Simulation summary

We ran PET-MAD-S 1.6 (machine-learned potential) on tetragonal PdRb₂F₅ in P4/mmm, No. 123 (pressurized to 2.5 GPa) and found that its cell volume per atom is 17 Å^3/atom.

We ran PBEsol on rhombohedral Ag₄Ru in R3̄m, No. 166 and found that its elastic modulus C13 is 89.88 GPa, its elastic modulus C33 is 229.5 GPa, its elastic modulus C44 is 34.95 GPa, its maximum spin magnetic moment on a single atom is 0.675 μB, its isotropic Poisson ratio (VRH) is 0.349 and its polycrystalline longitudinal elastic wave velocity vl is 4.401 km s⁻¹.

We ran LDA on Hf3ZnAl3Si2 in P-62m and found that its cell volume per atom is 16 Å^3/atom.

We ran PET-OMAD-S+D3(BJ) (machine-learned potential) on HgZn3S3Te in P3m1 and found that its min. optical phonon freq. at Γ (imag. as negative) is 14.60 cm-1.

We ran r2SCAN on orthorhombic Co₄Zr₃Ge₄ in Immm, No. 71 (-1.6% equibiaxial strain in (001)) and found that its unit cell dimension a is 3.768 Å, its lattice parameter b is 6.481 Å, its cell parameter along the c axis is 13.02 Å, its crystal density is 8.357 g/cc, its average nearest-neighbor distance ⟨dNN⟩ is 2.462 Å and its smallest first-neighbour distance of germanium is 2.344 Å.

We ran PET-OMAD-S+D3(BJ) (machine-learned potential) on orthorhombic GaIn₄Sb₅ in Imm2, No. 44 (remark: without LO-TO splitting) and found that its highest optical phonon frequency at Γ is 209 cm-1.

We ran PET-OMat-S (machine-learned potential) on LiCrSe2 in R3m and found that its enthalpy of formation is -0.8 eV/atom.

When monoclinic PtSnS₃Se in Cm, No. 8 (ε_[001] = +3%, uniaxial) is calculated with MACE-MPA-0+D3(BJ) (machine-learned potential), the strain energy is 6.755 meV atom⁻¹ and the stress along the uniaxial loading direction (positive for tension) is 3.415 GPa.

We ran PBEsol on hexagonal YSH in P6₃/mmc, No. 194 (-2% equibiaxial strain in (112̄0)) and found that its cell volume per atom is 14 Å^3/atom.

When ZrCu2Ni2Ga in Imm2 (+1% biaxial strain in the (001) plane, other dimensions held) is calculated with PET-OMat-S (machine-learned potential) (remark: without LO-TO splitting), the highest optical phonon frequency at Γ is 346 cm-1.

When orthorhombic SiO₂ in Ibam, No. 72 is calculated with rMGGAC, the theoretical lowest direct bandgap is 7.119 eV. Experimentally, SiO2 (P42/mnm) has an optical gap of 8.75 eV (single crystal, 290 K, optical absorption threshold).

When tetragonal CuIr₂Ta in I4/mmm, No. 139 (+0.8% equibiaxial strain in (001)) is calculated with HSE06 (remark: without LO-TO splitting), the highest optical phonon frequency at Γ is 210 cm-1.